Computed values

Calculations on NiCo2Fe (I-4m2) with rMS-RPBEl yield a mean density of states in a window of roughly ±0.2 eV centred on EF of 0.711 states/eV per atom, an average electron speed at the Fermi level of 3.882 10⁵ m/s, a spin polarization near the Fermi level of -58.94 % and a maximum spin magnetic moment on a single atom of 2.731 μ_B.
Calculations on K5H4Cl (R-3m) with PBEsol yield an average volume per atom of 23.9 Å³/atom.
Calculations on CdMnSe2 (Cm) (-0.8% biaxial strain in the (001) plane) with LDA yield a maximum spin magnetic moment on a single atom of 4.039 μ_B.
Calculations on ZnAg2SiSe2Te2 (C2) (under uniaxial strain of +1% in the [100] direction) with HSE06 yield a calculated energy gap of 1.21 eV.
With HSE06, we obtain for Tl2FeSe2 (Ibam) (on the lattice of K2FeSe2) a maximum spin magnetic moment on a single atom of 3.542 μ_B.
Calculations on Ta5Mn4Co (P4/mmm) with r2SCAN yield a C33 of 444.4 GPa, a C44 of 99.51 GPa, a Poisson's ratio (Hill) of 0.291, a longitudinal sound velocity vl (polycrystalline) of 5.412 km s⁻¹, a speed of sound (shear waves, polycrystal) of 2.939 km s⁻¹ and a Debye temperature ΘD from the average sound velocity of 403.3 K.
Calculations on CdZnPbSe4 (I-4) with TPSS yield a calculated minimum direct band gap of 0.432 eV.
With SOGGA, we obtain for GaIn2Zn2Ge (P1) a mean density of states in a window of roughly ±0.4 eV centred on EF of 0.354 states/eV per atom.
With PBEsol, we obtain for Al3MgSr (I-4m2) an a-axis length of 4.436 Å, a cell parameter along the c axis of 11.72 Å, a mass density of 2.778 g/cm^3 and an average distance from each atom to its closest neighbor of 2.817 Å.
With MS2, we obtain for tetragonal Ni3P (under uniaxial strain of +2.4% in the [001] direction) a mean density of states in a window of roughly ±0.4 eV centred on EF of 0.632 states/eV per atom.
Calculations on YTaGa (P4/nmm) with AM05 yield an E_form of -0.37 eV atom⁻¹.
Calculations on InCrO4 (P-3m1) with r2SCAN yield an orientationally averaged effective hole mass (harmonic average) of 1.519 m_e.
With HSE06, we obtain for Sr2ZnPBi (P21/m) a calculated energy gap of 0.82 eV.
Calculations on Ga2PdCo2IrMn2 (P4mm) with BEEF-vdW yield a magnetization M of 1.20 Bohr magnetons per atom.
Calculations on CrRaS2 (P4/nmm) (+4.5% equibiaxial strain in (001)) with HSE06 yield a magnetization M of 1.00 Bohr magnetons per atom.
With PBEsol, we obtain for CeSi (Pnma) (under uniaxial strain of -0.8% in the [010] direction) a magnetization M of 0.25 Bohr magnetons per atom. As measured, unstrained CeSi (orthorhombic FeB-type, Pnma) has a saturation moment per atom of 0.875 μB (single crystal).
With optB88-vdW, we obtain for dry ice (CO2) a Poisson's ratio (Hill) of 0.321. When CO2 (Pa-3) is measured, the Poisson's ratio is 0.26 (80 K).
Calculations on MnHf3Sc3TeSe (P-6) (FM spin arrangement) with PBEsol yield an a-axis length of 7.567 Å, a cell parameter along the c axis of 3.561 Å, a mass density of 8.763 g/cm^3 and an average distance from each atom to its closest neighbor of 2.723 Å.
With DD-r²SCANH, we obtain for Ta2Se5 (Pmmn) (-1% equibiaxial strain in (001)) a calculated minimum direct band gap of 1.676 eV.
With r2SCAN, we obtain for Sm4SbSe3 (I4/mmm) (-3% biaxial strain in the (001) plane, other dimensions held) a magnetization M of 2.87 Bohr magnetons per atom.
With HSE06, we obtain for ordered LaCuAl0.5Ga2.5 (Amm2) (under uniaxial strain of -2.4% in the [001] direction) a calculated energy gap of 0.00 eV.
Calculations on MoCr3Al2C2 (P3m1) (+0.5% biaxial strain in the (10-10) plane) with PBEsol yield a calculated energy gap of 0.00 eV.
Calculations on Mo2Ti2C3 (R3m) with PBEsol yield an average volume per atom of 11.1 Å³/atom.
With G0W0+BSE, we obtain for MoLa2O6 (I-42m) (remark: doubtful) a binding energy of the lowest zero-momentum exciton of 1.323 eV and a refractive index n at 589 nm with electron-hole interaction of 2.023.